DFT results

With PET-OMAD-S (machine-learned potential), we obtain for ZnMg2As2 [Ibam] (uniaxial [001] strain of -3%) an average volume per atom of 19.3 Å³ per atom.
With PET-OMAD-S (machine-learned potential), we obtain for titanium [R-3m] (uniaxial [1-100] strain of +0.8%) an energy relative to the unstrained structure of 0.248 meV per atom and a uniaxial stress (+ tensile, − compressive) of 0.581 GPa.
With HSE06+D3, we obtain for methane [I-43m] (external pressure of 0.5 GPa) a calculated band gap of 9.59 eV.
With rigid-ion Morse (force field), we obtain for strontium titanium oxide [P4mm] (remark: doubtful) an average volume per atom of 12.1 Å³ per atom. When SrTiO3 (Pm-3m) is measured, the volume is 11.91 Å³/atom (diffraction).
Calculations on GeBi2Se4 [R-3m] ((0001)-plane biaxial strain: -0.8%) with PET-OMat-S (machine-learned potential) yield an average volume per atom of 26.3 Å³ per atom.
Calculations on vanadium(II) selenide [P63/mmc] (+2.4% axial strain along [1-100] at fixed cross-section) with DFT-LDA (remark: not the ground state) yield a magnetization M of 1.33 μ_B/atom.
With HSE06 hybrid DFT, we obtain for AgCuSiSSe2 [P21] an a-axis lattice constant of 6.883 Å, a lattice parameter b of 6.317 Å, a c lattice constant of 6.889 Å, a mass density of 4.979 g/cc, a mean nearest-neighbour distance of 2.297 Å and a cell angle beta (conventional cell) of 119.9 deg.
With r2SCAN meta-GGA, we obtain for Pt2Ni [P-3m1] a power reflection coefficient at 589 nm of 67.72 %, a refractive index n (λ = 589 nm) of 2.465, a refractive index n (λ = 193 nm) of 1.422 and an optical constant k at λ = 193 nm of 1.419.
Calculations on C10H7P3 [P-1] with r²SCAN+D3(BJ) yield a formation enthalpy of 0.15 eV per atom.
Calculations on PbSc3O [Pm-3m] with MGGAC yield a D(E) averaged from about 0.2 eV below to about 0.2 eV above E_F of 0.994 states/eV per atom.
With r2SCAN meta-GGA, we obtain for CrN [P63/mmc] (-2% uniaxial strain along [1-100]) an a-axis lattice constant of 2.650 Å, a c lattice constant of 10.31 Å, a mass density of 6.907 g/cc, a mean nearest-neighbour distance of 1.992 Å, a minimum first-shell distance around Cr of 1.986 Å and a longest Cr bond length in the first coordination shell of 2.021 Å. Experimentally, unstrained CrN (fcc, Fm-3m) has a density of 6.12 g/cm³.
Calculations on GaScRbF7 [Immm] with SevenNet-l3i5+D3(BJ) (machine-learned potential) yield a formation enthalpy of -3.27 eV per atom.
Calculations on CdPb3S2Se2 [R-3m] with DFT (PBEsol) yield a hole effective mass (harmonic mean over directions) of 0.343 mₑ.
With GW (G₀W₀@PBEsol), we obtain for CdSnMg2Se4 [C2/m] ((010)-plane biaxial strain: -1.5%) a calculated direct gap E_g,dir of 2.074 eV.
With HSE06+BSE, we obtain for SnZrSi2O8 [I-4] an exciton binding energy (lowest direct state) of 0.626 eV, an energy of the first bright exciton of 4.191 eV, a strong-absorption onset (α = 10 μm⁻¹) of 4.098 eV, a power reflection coefficient at 589 nm of 11.99 % and a refractive index n (λ = 589 nm) of 2.059.
Calculations on C10H5Cl2NO2 [P-1] (external pressure of 3 GPa) with HSE06+D3 yield an average volume per atom of 10.0 Å³ per atom. In experiments on C10H5Cl2NO2 (P-1) at ambient pressure, the volume is 11.82 Å³/atom (173 K, diffraction).